## LiAg2MnO3 (space group P42/mnm)
PBE+U results
heat of formation: -1.19 eV per atom

## Sr2YTaF12 (space group C222)
DFT-PBEsol results
lattice constant a: 7.572 Å
b-axis length: 10.95 Å
lattice constant c: 5.375 Å
density: 5.014 g/cm³
avg. NN distance r_NN: 2.108 Å

## TlPbI3 (space group Cmcm), +3% shear strain between [001] and [100]
DFT-PBEsol results
average electron effective mass: 0.35 m_e

## Gd2Ru3Si5 (space group Ibam)
PBE+U results
volume: 16.6 Å³ per atom

## zinc-blende SiGe (space group F-43m), at 2 GPa
PBEsol+D3(BJ) results
remark: without LO-TO splitting
highest-frequency Γ mode without LO–TO splitting: 425 cm^-1
lab value: Si0.5Ge0.5 (diamond-type random alloy, Fd-3m): highest zone-centre phonon = 490 cm⁻¹ (film, 300 K, Raman scattering)

## Cu2HgHfS4 (space group I-42m)
SevenNet-l3i5 (machine-learned potential) results
shear modulus (VRH average): 14.49 GPa
VRH-averaged elastic modulus E: 40.26 GPa
C11: 69.41 GPa
C12: 58.78 GPa
C13: 53.84 GPa
C33: 75.08 GPa

## WO3 (space group Cmcm), +1.2% uniaxial deformation along [001]
PBE0@PBE results
calculated minimum direct band gap: 3.553 eV
lab value: unstrained WO3 (P21/c): smallest direct gap = 3.5 eV (direct optical gap, photoelectrochemical)

## Ga7AlAs8 (space group P-4m2)
PET-OMat-S (machine-learned potential) results
volume: 23.8 Å³ per atom

## PdNiSi (space group F-43m)
DFT (LDA) results
heat of formation: -0.21 eV per atom

## 1T-TiSe2 (space group P-3m1), pressure: 6 GPa
rev-vdW-DF2 results
remark: without LO-TO splitting
highest-frequency Γ mode without LO–TO splitting: 332 cm^-1

## Mo2Si3Ge (space group Amm2)
AM05 results
volume: 13.6 Å³ per atom

## AlBSb2, 2D form
rSCAN results
calculated band-gap energy: 0.95 eV

## InYAl4N6 (space group Cm)
DFT-PBE results
calculated minimum direct band gap: 2.338 eV

## CdSn5S6 (space group Pm), (010) plane strained biaxially by +1.5%
HSEsol results
calculated band-gap energy: 0.93 eV

## HgZnSeTe (space group R3m), lattice fixed to that of CdZnSeTe
DFT-PBE results
minimum optical phonon frequency ω_min at the Γ point (imaginary modes negative): 21.63 cm^-1

## ZrTe2 (space group P-3m1), (0001) plane strained biaxially by -0.75%
LDA (VWN) results
density of states within about 0.2 eV of the Fermi energy: 0.354 states/eV per atom
average Fermi velocity: 5.526 10⁵ m/s